{"compound": "ZnGa2GeN4", "space_group": "Pmn21", "method": "evGW0 from r2SCAN", "evGW0 direct band gap [eV]": 3.67, "experiment": "ZnGa2GeN4 (alloy, P63mc): band gap = 3.02 eV"}
{"compound": "Ag2 S3 Si1", "space_group": "P21/c", "method": "evGW0 from r2SCAN", "evGW0 direct band gap [eV]": 3.00}
{"compound": "karrooite (magnesium dititanate)", "method": "evGW0 from r2SCAN", "evGW0 direct band gap [eV]": 5.46, "experiment": "band gap = 3.6 eV (298 K)"}
{"compound": "indium fluoride", "space_group": "R-3c", "method": "evGW0 from r2SCAN", "evGW0 direct band gap [eV]": 9.11, "experiment": "band gap = 8.2 eV"}
{"compound": "Ge1 S4 Si1", "space_group": "I-4", "method": "evGW0 from r2SCAN", "evGW0 direct band gap [eV]": 4.63}
{"compound": "O10 Sn1 Ti4", "space_group": "P-1", "method": "evGW0 from r2SCAN", "evGW0 direct band gap [eV]": 3.90}
{"compound": "chalcopyrite cadmium germanium phosphide", "space_group": "I-42d", "method": "evGW0 from r2SCAN", "evGW0 direct band gap [eV]": 1.73, "experiment": "band gap = 1.8 eV"}
{"compound": "T2-MgAl2C2", "method": "evGW0 from r2SCAN", "evGW0 direct band gap [eV]": 4.19}
{"compound": "Ru2Ge3", "space_group": "P-4c2", "method": "evGW0 from r2SCAN", "evGW0 direct band gap [eV]": 0.90, "experiment": "band gap = 0.34 eV (high-temperature, thermal gap)"}